With mTASK, we obtain for an In₂ZnPd₃(101) slab (space group P4/mmm) (d_slab = 12.0 Å) a theoretical band gap of 0.00 eV. Calculations on a Mo₃Ti₂(112̄0) slab (space group R3̄m) (d_slab = 11.0 Å) with r2SCAN+SOC yield a theoretical band gap of 0.00 eV. Calculations on a Li₂O(001) slab (space group P4₂/mnm) (d_slab = 9.2 Å) with HSE06 yield a theoretical band gap of 4.42 eV. When bulk Li2O (Fm-3m) is measured, the optical gap is 6.6 eV (optical absorption). With HSE06, we obtain for the (010) surface of Mn5FeCo6 (space group Cmmm) (6.0 Å film) a theoretical band gap of 0.00 eV. Calculations on the (0001) surface of TaZn3 (space group P63/mmc) (15.5 Å film) with HSE06 yield a theoretical band gap of 0.00 eV. With LDA, we obtain for chlorargyrite (AgCl) a theoretical band gap of 0.60 eV. Measurements on it find a band gap of 3.2 eV (298 K). Calculations on the (110) surface of Pt3Au (space group P4/mmm) (5.9 Å film) with HSE06 yield a theoretical band gap of 0.00 eV. With HSE12s, we obtain for a CuNiCo₂(100) slab (space group I4̄m2) (d_slab = 5.3 Å) a theoretical band gap of 0.00 eV. Calculations on the (110) surface of HfTi4C2N3 (space group I4mm) (8.6 Å film) with HISS yield a theoretical band gap of 0.00 eV. Calculations on a RuYSi(010) slab (space group Pnma) (d_slab = 8.6 Å) with r²SCAN yield a theoretical band gap of 0.00 eV. With N12-SX, we obtain for a SnIrSe(100) slab (space group P2₁/c) (d_slab = 11.8 Å) a theoretical band gap of 0.60 eV. Calculations on IrPd8 (space group I4/mmm) with r²SCAN yield a theoretical band gap of 0.00 eV. Calculations on a (001) thin film of FeF₂ (approximately 10 Å thick, with Br on the outermost F sites) with HSE06 yield a theoretical band gap of 3.12 eV. With r2SCAN+rVV10, we obtain for an IrCr(112̄0) slab (space group P6̄m2) (d_slab = 4.0 Å) a theoretical band gap of 0.00 eV. Calculations on Zn₁₂Nb₂TiTa (space group I4/mmm) with HSEsol yield a theoretical band gap of 0.00 eV. Calculations on an AlCu₅Co(100) slab (space group I4mm) (d_slab = 6.5 Å) with HSE06 yield a theoretical band gap of 0.00 eV. Calculations on Al₅Ni₂RhRu₂ (space group P4mm) with TM yield a theoretical band gap of 0.00 eV. With PBEsol, we obtain for an AlPd₂Y₃(110) slab (space group P4/mmm) (d_slab = 4.9 Å) a theoretical band gap of 0.00 eV. Calculations on the (11-20) surface of LaRuCo2 (space group R3m) (6.2 Å film) with PBEsol+DMFT yield a theoretical band gap of 0.00 eV. With N12, we obtain for the (11-20) surface of Ti4InBiN2 (space group P-6m2) (8.0 Å film) a theoretical band gap of 0.00 eV. With HSE06, we obtain for the (11-20) surface of Ti4SbN2S (space group P-6m2) (6.4 Å film) a theoretical band gap of 0.00 eV. Calculations on a CsI₂Br(001) slab (space group Pnma) (d_slab = 14.5 Å) with r2SCAN+D4 yield a theoretical band gap of 2.26 eV. With HSE06@PBE, we obtain for a KSbF₆(001) slab (space group Fm3̄m) (d_slab = 13.6 Å) a theoretical band gap of 7.74 eV. With HISS+SOC, we obtain for an ultrathin sheet of PbAt₂ (space group P6₃mc) (layer count 1) a theoretical band gap of 1.47 eV.